First-principles data

DFT-PBEsol gives orthorhombic platinum germanide Pt$_{3}$Ge$_{2}$ [Cmcm, orthorhombic] (-1.2% axial strain in the [010] direction) a cell volume per atom of 15.9 Å^3/atom. Experiment gives unstrained Pt3Ge2 (Pnma) a volume of 15.83 Å³/atom (diffraction).